Simulation summary

Crystal & Symmetry & Case & measured & Functional & Remark & Result \\
\hline
MnFe$_{3}$N$_{4}$ & Pc, no. 7 & - & - & r²SCAN & - & mean atomic volume 9.4 Å3/atom \\
Lu$_{2}$ScAlO$_{6}$ & C2/m, no. 12 & +3% uniaxial strain along [010], other dimensions held & - & r²SCAN & - & wavenumber of the lowest-lying optical phonon at the Brillouin zone centre (negative if imaginary) -47.12 cm^-1; mean electronic dielectric constant ε$_{∞}$ 4.142; mean long-wavelength refractive index 2.035 \\
Pd$_{9}$CuSn$_{2}$ & P4/mmm, no. 123 & - & - & SevenNet-0 (machine-learned potential) & - & mean atomic volume 16.0 Å3/atom \\
CoNi$_{5}$ & P4/mmm, no. 123 & - & - & HSE06 & - & net magnetization 0.99 μ_B/atom \\
Cs$_{2}$ZnSi & Cmcm, no. 63 & - & - & optB88-vdW & - & hole effective mass (harmonic mean over directions) 0.530 m_0 \\
ZrGeO4 & Cmmm & - & - & PBEsol0 & - & computed smallest valence-to-conduction band gap at the same k-point 3.488 eV \\
Ti$_{8}$Ru$_{3}$Pd & P4/mmm, no. 123 & - & - & HSE06 & - & computed E$_{gap}$ 0.00 eV \\
Au$_{3}$In$_{2}$ & P$\bar{3}$m1, no. 164 & - & - & LDA (VWN) & - & electronic density of states near the Fermi level (within about 0.2 eV) 0.282 states/eV per atom \\
Na$_{2}$AuBi$_{3}$ZrS$_{8}$ & C2/m, no. 12 & - & - & PET-OMat-S (machine-learned potential) & - & B$_{0}$ 30 GPa \\
HfNbSe2Te2 & C2/m & +0.5% biaxial strain in the (100) plane & - & r²SCAN+rVV10 & - & d$_{max}$ from Nb to its first coordination shell 2.812 Å; ε$_{zz}$ (z normal to the (100) plane) -0.327 % \\
Pd$_{3}$Ag$_{2}$Sb & Cmmm, no. 65 & - & - & PBEsol & doubtful: it relaxed to a cell whose proportions differ from the given one's by over 8%; without LO-TO splitting & highest Γ-point phonon frequency 188 cm^-1 \\
Sr$_{2}$ScNbO$_{6}$ & C2/m, no. 12 & - & - & PBEsol & doubtful & hole effective mass (harmonic mean over directions) 2.218 m_0 \\
VMn$_{2}$Al$_{5}$ & I4/mmm, no. 139 & - & - & SevenNet-l3i5 (machine-learned potential) & - & c$_{44}$ 61.16 GPa; VRH Poisson's ratio 0.337; longitudinal sound velocity v$_{l}$ (polycrystalline) 6.351 km/s; aggregate shear-wave velocity V$_{S}$ 3.150 km/s; θ$_{D}$^el 438.4 K \\
C18H16S2 & P21/c & at 4.5 GPa & - & TASK & doubtful & hole effective mass (harmonic mean over directions) 2.438 m_0 \\
AgNi$_{8}$In$_{3}$ & R3m, no. 160 & +1.5% biaxial strain in the (10-10) plane & - & PET-OMat-S (machine-learned potential) & - & mean atomic volume 13.9 Å3/atom \\
RbNa2VO4 & I-42m & - & - & PET-MAD-S 1.6 (machine-learned potential) & - & Voigt–Reuss–Hill shear modulus 21.46 GPa; Young's modulus (Voigt–Reuss–Hill average) 55.86 GPa; c$_{11}$ 100.1 GPa; c$_{12}$ 30.79 GPa; c$_{13}$ 29.89 GPa; c$_{33}$ 56.71 GPa \\
Na$_{3}$Ba$_{3}$P$_{2}$Bi & P$\bar{6}$2m, no. 189 & at 3 GPa & - & TPSSh & - & computed smallest valence-to-conduction band gap at the same k-point 1.273 eV \\
TiW$_{2}$S$_{8}$ & P$\bar{3}$m1, no. 164 & on the lattice of HfW2S8 & - & MS0 & - & computed E$_{gap}$ 0.57 eV \\
CsTaCl3 & P63/mmc & - & - & rSCAN & doubtful: it includes the strain energy of another functional's geometry & formation energy from the elements -1.45 eV per atom \\
CdZn$_{4}$SSe$_{4}$ & I$\bar{4}$m2, no. 119 & - & - & GW (G0W0 from HSE06) & - & computed E$_{gap}$ 2.62 eV \\
β-Mn2V2O7 & C2/m & -2.4% biaxial strain in the (001) plane, other dimensions held & unstrained Mn2V2O7 (beta, monoclinic thortveitite-like, C2/m): band gap = 1.75 eV (powder, UV-vis diffuse reflectance) & PBEsol & doubtful: it relaxed to a cell whose proportions differ from the given one's by over 8% & computed E$_{gap}$ 0.00 eV \\
MgAgAs-type ErNiSb & - & - & - & PBEsol & - & c$_{12}$ 45.45 GPa; c$_{44}$ 43.34 GPa; maximum local spin moment 2.658 μ_B; VRH Poisson's ratio 0.261; longitudinal sound velocity v$_{l}$ (polycrystalline) 4.159 km/s; aggregate shear-wave velocity V$_{S}$ 2.366 km/s \\
Pd$_{5}$Ni & P$\bar{6}$2m, no. 189 & - & - & HSE06 & - & maximum local spin moment 1.270 μ_B \\
Ca$_{4}$Pt$_{4}$Si$_{3}$Ge & R3, no. 146 & - & - & HSE06 & - & computed E$_{gap}$ 0.00 eV \\